compound  space group  case  functional  remark  result  experiment
Pt3Ag5  R-3m  -  EAM (force field)  -  second-order elastic constant C$_{44}$ 42.95 GPa; Hill-averaged Poisson ratio 0.362; aggregate compressional wave velocity V$_{P}$ 4.003 km s⁻¹; S-wave velocity of the polycrystalline material 1.860 km s⁻¹; elastic Debye temperature θ$_{D}$ 250.0 K  -
Zr$_{3}$O  R$\bar{3}$c  under uniaxial strain of +2.25% in the [11$\bar{2}$0] direction  HSE06  -  atomic volume 18.0 Å^3/atom  unstrained Zr3O (R-3c): volume = 17.83 Å³/atom (diffraction)
MgPd4Zn2Ga  Amm2  -  PBEsol  doubtful: it relaxed to a cell whose proportions differ from the given one's by over 8%  atomic volume 14.2 Å^3/atom  -
Li$_{2}$ZnSiS$_{2}$Te$_{2}$  C2  -  PBEsol  -  E$_{form}$ -0.72 eV/atom  -
Mg$_{4}$Pt$_{2}$GaSn  P$\bar{6}$m2  -  PBEsol  -  density of states N(E) averaged over approximately E$_{F}$ ± 0.2 eV 0.184 states/eV per atom  -
UCu$_{2}$Si$_{2}$  I4/mmm  -  LDA (VWN)  -  density of states N(E) averaged over approximately E$_{F}$ ± 0.2 eV 1.468 states/eV per atom; spin polarization around the Fermi energy 70.80 %; largest on-site spin moment 1.825 μB  ordered moment = 2 μB (for U, neutron powder diffraction)
VAu$_{7}$  I4/mmm  -  r2SCAN  -  calculated energy band gap 0.00 eV  -
RbZn$_{4}$As$_{3}$  P4/mmm  -  r2SCAN  -  calculated energy band gap 0.30 eV  band gap = 0.58 eV (polycrystal, Arrhenius fit of intrinsic resistivity above 595 K)
Ba2RuZnN  P4/mmm  -  r2SCAN+SOC  -  atomic volume 25.2 Å^3/atom  -
Ni$_{3}$InSnS$_{2}$  R$\bar{3}$m  under biaxial strain of +1.5% in the (0001) plane  r2SCAN  -  density of states N(E) averaged over approximately E$_{F}$ ± 0.2 eV 0.453 states/eV per atom; strain energy E$_{s}$ 3.268 meV atom⁻¹; avg. in-plane stress (+ = tension) 2.092 GPa  -
Cs3K3H4F2  C2  -  PBEsol  -  E$_{form}$ -1.01 eV/atom  -
Ti$_{2}$Sn$_{2}$S$_{7}$Se  P3m1  lattice fixed to that of Hf$_{2}$Sn$_{2}$S$_{7}$Se  HISS  -  calculated energy band gap 1.39 eV  -